First-principles data

SevenNet-l3i5 (machine-learned potential) run on ordered Sn₀.₂₅Ge₀.₇₅Se (Pm, #6) finished: bulk modulus = 32 GPa
PBE run on W2PtNi (Pmmm), +1.5% biaxial strain in the (001) plane (remark: without LO-TO splitting) finished: highest zone-center phonon = 221 cm⁻¹
MACE-MPA-0 (machine-learned potential) run on Sr₂TiMoS₆ (I4/m, #87) finished: formation energy = -1.26 eV per atom
PBE run on Ga5In3N8 (P3m1) finished: volume = 13.3 Å³ per atom
PBE run on W2Se3Te, sheet, +2.25% uniaxial strain in its plane, at right angles to a shortest lattice vector, other dimensions held (remark: doubtful) finished: electron affinity = 3.93 eV
LDA run on Ta₆NiZn (Pm-3, #200) finished: density of states within about 0.2 eV of the Fermi level = 1.382 states/eV per atom
TPSS run on Ti₃VO₈ (Cmmm, #65), under biaxial strain of +1.2% in the (001) plane (remark: doubtful) finished: density of states within about 0.4 eV of the Fermi level = 0.262 states/eV per atom, spin polarisation near the Fermi level = 90.48 %
SevenNet-0 (machine-learned potential) run on GaAlN2 (P3m1) finished: volume = 11.2 Å³ per atom
vdW-DF-cx run on Mg2Pb (Fm-3m) finished: longitudinal speed of sound in a polycrystal = 3.821 km/s, transverse speed of sound in a polycrystal = 2.224 km/s, elastic Debye temperature = 244.2 K; vs experiment: Debye temperature = 275 K (from elastic constants, from measured elastic constants)
PBEsol run on ilmenite cadmium metastannate (R-3, #148), under biaxial strain of +2% in the (10-10) plane finished: energy relative to the unstrained cell = 6.008 meV/atom, mean in-plane stress, positive in tension = 3.831 GPa
HSE06@PBE run on rubidium aluminate (RbAlO₂) (Fd-3m, #227), using the KAlO₂ cell parameters finished: calculated smallest direct gap = 5.193 eV
PBE run on MgGa₂N₂ (R-3m, #166) finished: density = 5.312 g/cm³, mean distance to the nearest neighbour = 2.082 Å, lattice constant a = 3.114 Å, lattice constant c = 21.42 Å, mean distance from the Ga site to its 3 nearest neighbours = 2.037 Å
EAM (force field) run on FePtNi₆ (Pmm2, #25), under biaxial strain of +2% in the (010) plane finished: volume = 11.4 Å³ per atom
LDA run on ordered Na₀.₅Li₀.₅NbO₃ (R3, #146), -1.5% uniaxial strain parallel to [0001] finished: hole mass (harmonic mean over directions) = 2.857 m_e
GLLB-SC run on Ti3SiO8 (P2/m) finished: calculated band gap = 3.39 eV
PBE+D3(BJ) run on SbB5N6 (R32) finished: volume = 10.4 Å³ per atom